Calculated properties

crystal & symmetry & functional & V/N [Å^3/atom] & expt. \\
\hline
Sr(OH)$_2$ & Pnma & r2SCAN+rVV10 & 11.4 & - \\
FeGe4P4 & P1 & r²SCAN & 17.3 & - \\
TlLuCdTe$_3$ & Cmcm & r2SCAN+rVV10 & 31.9 & - \\
CrSnOsO$_6$ & P4$_2$nm & r2SCAN+U & 10.9 & - \\
Fr5Co2O7 & Fmmm & r2SCAN+U & 27.0 & - \\
Cu$_2$BeS$_2$ & I$\bar{4}$2d & r2SCAN+rVV10 & 15.7 & - \\
NaBiO$_2$ & Cc & r2SCAN+rVV10 & 15.2 & NaBiO2 (C2/c): volume = 15.60 Å³/atom (diffraction) \\
AgSbO3 & P-31c & r2SCAN+rVV10 & 13.6 & AgSbO3 (Fd-3m): volume = 13.44 Å³/atom (298 K, diffraction) \\
In$_2$ZrBr$_6$ & Fm$\bar{3}$m & r2SCAN+rVV10 & 31.5 & - \\
GdCoB$_2$ & Pnma & r²SCAN & 11.7 & - \\
Th$_2$AsON & Cmmm & HSE06 & 19.6 & - \\
Gd$_3$BiO$_4$I$_4$ & Amm2 & r2SCAN+rVV10 & 24.2 & - \\